First-principles data

Crystal	Space group	System	Theory	Result	experiment
Mg$_2$Cd$_4$S$_3$Se$_3$	No. 156	(0001) in-plane biaxial strain of +2%	DFT-PBEsol	lowest optical phonon at the zone centre (negative if imaginary) 24.68 cm⁻¹	-
GaSn$_3$C$_3$N	No. 6	-	DFT-r2SCAN	lowest optical phonon at the zone centre (negative if imaginary) 100.1 cm⁻¹	-
SrLaAg$_2$Sn$_2$	No. 164	-	vdW-DF-cx	lowest optical phonon at the zone centre (negative if imaginary) -34.36 cm⁻¹	-
Os$_3$As$_2$	No. 164	-	DFT-PBEsol	lowest optical phonon at the zone centre (negative if imaginary) 91.52 cm⁻¹	-
SrMgS4	I222	-	r2SCAN+D3(BJ)-ATM	lowest optical phonon at the zone centre (negative if imaginary) 97.44 cm⁻¹; mean electronic relative permittivity 5.373; long-wavelength refractive index (mean over directions) 2.318	-
HfNi	No. 129	-	MACE-MPA-0 (machine-learned potential)	lowest optical phonon at the zone centre (negative if imaginary) 86.79 cm⁻¹	-
IrRh5Ni3	P31m	on the lattice of Co5IrNi3	DFT-r2SCAN	lowest optical phonon at the zone centre (negative if imaginary) 127.8 cm⁻¹	-
Al$_3$NP$_2$	No. 156	under 5 GPa pressure	DFT-PBEsol	lowest optical phonon at the zone centre (negative if imaginary) 77.17 cm⁻¹	-
SrCu$_2$SiS$_4$	No. 121	(001) in-plane biaxial strain of +3.6%	DFT-HSE06	lowest optical phonon at the zone centre (negative if imaginary) 34.45 cm⁻¹	-
Y6P3TeS2	C2/m	-	PET-OMAD-S (machine-learned potential)	lowest optical phonon at the zone centre (negative if imaginary) 96.89 cm⁻¹	-
TiSi$_2$C$_3$	No. 186	-	SOGGA11	lowest optical phonon at the zone centre (negative if imaginary) 17.75 cm⁻¹; mean electronic relative permittivity 11.18; long-wavelength refractive index (mean over directions) 3.344	-
Ti$_2$Nb$_4$C$_3$	No. 164	-	PET-OMAD-S (machine-learned potential)	lowest optical phonon at the zone centre (negative if imaginary) 44.67 cm⁻¹	-
NbW$_4$Mo	No. 12	under 2 GPa pressure	DFT-PBEsol	lowest optical phonon at the zone centre (negative if imaginary) 150.8 cm⁻¹	-
Na2HgSiS2Se2	C2	-	PET-OMAD-S+D3(BJ) (machine-learned potential)	lowest optical phonon at the zone centre (negative if imaginary) 54.49 cm⁻¹	-
NaCaLuH6	P-6	-	DFT-r2SCAN	lowest optical phonon at the zone centre (negative if imaginary) 44.44 cm⁻¹	-
TaVCSe$_2$	No. 156	-	HSE06+D3(BJ)	lowest optical phonon at the zone centre (negative if imaginary) 117.4 cm⁻¹	-
Ca$_3$Mg$_3$Ga$_2$	No. 189	-	DFT-PBEsol	lowest optical phonon at the zone centre (negative if imaginary) 82.28 cm⁻¹	-
ordered Sn$_{0.375}$Ge$_{0.625}$	No. 38	-	DFT-PBEsol	lowest optical phonon at the zone centre (negative if imaginary) 39.32 cm⁻¹	-
CaCoRuGe2	I-4m2	-	optB88-vdW	lowest optical phonon at the zone centre (negative if imaginary) 120.2 cm⁻¹	-
SrYNO	P4/mmm	-	BLYP	lowest optical phonon at the zone centre (negative if imaginary) -171.1 cm⁻¹	-
InAl$_2$P$_2$Sb	No. 156	-	DFT-PBEsol	lowest optical phonon at the zone centre (negative if imaginary) 38.74 cm⁻¹	-
Zr3Hf2NbN6	P3m1	-	DFT-PBEsol	lowest optical phonon at the zone centre (negative if imaginary) 79.20 cm⁻¹	-
LuTaO$_4$	No. 63	-	DFT-PBEsol	lowest optical phonon at the zone centre (negative if imaginary) 82.19 cm⁻¹; mean electronic relative permittivity 3.667; long-wavelength refractive index (mean over directions) 1.915	LuTaO4 (M'-type fergusonite, P2/a, P2/c): electronic permittivity = 4.18 (ceramic, 300 K, infrared reflectivity fit)
KGaGeSeS$_3$	No. 1	-	DFT-r2SCAN	lowest optical phonon at the zone centre (negative if imaginary) 54.50 cm⁻¹	-